HfSnS4 (P-3m1) was studied in HSE06@PBE, where its computed band gap equals 1.95 eV.
Within PBE+rVV10L, TiNbC2 (P4/mmm) is found to have a near-Fermi-level density of states (DOS, window half-width ≈ 0.2 eV) of 0.328 states/eV per atom and a Fermi velocity averaged over the Fermi surface of 6.141 10⁵ m/s.
TlBi (Pm-3m) (at 1.5 GPa) was studied in RPBE, where its near-Fermi-level density of states (DOS, window half-width ≈ 0.2 eV) equals 0.532 states/eV per atom and its Fermi velocity averaged over the Fermi surface equals 11.94 10⁵ m/s.
Janus SnSSe was studied in PBE0, where its computed band gap equals 2.07 eV. Experiment gives SnSSe (alloy, P-3m1) a band gap of 1.59 eV (nanostructure, diffuse reflectance).